DFT results

compound; symmetry; case; measured; theory; remark; result
LiSe2O2Cl; Imm2; -; -; PBEsol+D3; -; hole effective mass (harmonic mean over directions) 0.984 mₑ
ZrTi3Si4; Pm; -3% uniaxial strain along [010], other dimensions held; -; PBE; -; "DOS within ~0.2 eV of E_F 0.319 states/eV per atom; strain energy E_s 13.14 meV/atom; σ_uniaxial (tensile > 0) -8.379 GPa"
Ce-In compound Ce3In; Pm-3m; (110)-plane biaxial strain: +0.75%; -; PET-OMat-S (machine-learned potential); -; V/N 28.6 Å³/atom
calcium niobium oxide (CaNbO3); Pm-3m; under 20 GPa pressure; -; PBEsol; -; lowest zone-center optical phonon frequency (negative if imaginary) 27.73 1/cm
tetragonal CsO2; -; under 1.5 GPa pressure; -; PBE; -; "DOS within ~0.2 eV of E_F 2.160 states/eV per atom; mean Fermi velocity ⟨v_F⟩ 0.919 10⁵ m/s; direction-averaged Drude plasma frequency 1.794 eV; ab-plane unscreened plasma frequency 1.372 eV; Drude plasma frequency for light polarized along c 2.426 eV; direction-averaged resistivity scaling figure of merit (ρ_0λ) 14.26 10⁻¹⁶ Ω m²"
RbLaTi2O6; P4/mmm; -; -; PBE; -; V/N 12.4 Å³/atom
scandium bismuth iron oxide (ScBi2FeO6); R3; (0001)-plane biaxial strain: +0.5%; -; PBE; -; "largest on-site spin moment 3.927 μ_B; strain energy E_s 0.466 meV/atom; mean in-plane stress (negative in compression) 1.318 GPa"
Zr3Te2S; R32; -; -; PBE; without LO-TO splitting; highest phonon wavenumber at q = 0 (without LO–TO splitting) 249 1/cm
ordered Si0.5Ge0.375Sn0.125; P3m1; -; -; PBE; doubtful: it includes the strain energy of another functional's geometry; formation energy 0.09 eV per atom
ZnSiO3; Imm2; uniaxial strain ∥ [100]: +2.4%; unstrained ZnSiO3 (C2/c): volume = 11.05 Å³/atom (diffraction); SevenNet-l3i5+D3(BJ) (machine-learned potential); -; V/N 9.0 Å³/atom
scandium niobium germanide (ScNbGe2); Pmn21; -; -; PET-OMat-S (machine-learned potential); without LO-TO splitting; highest phonon wavenumber at q = 0 (without LO–TO splitting) 271 1/cm
LiScF4; R-3m; at 3 GPa; -; BLYP; -; V/N 11.2 Å³/atom
ordered Ga0.5Al0.5P; R3m; (0001) in-plane biaxial strain of -4.5%, no out-of-plane cell relaxation; -; SevenNet-0 (machine-learned potential); -; "strain energy E_s 53.10 meV/atom; mean in-plane stress (negative in compression) -9.628 GPa"
Pb13Si3; P3m1; -; -; PBEsol; -; V/N 36.2 Å³/atom
aluminum molybdenum nitride (AlMoN2); P-3m1; -; -; revTPSS; -; V/N 9.2 Å³/atom
wurtzite MgO; -; (0001)-plane biaxial strain: +1.5%; -; PBE; -; "strain energy E_s 2.439 meV/atom; mean in-plane stress (negative in compression) 1.871 GPa"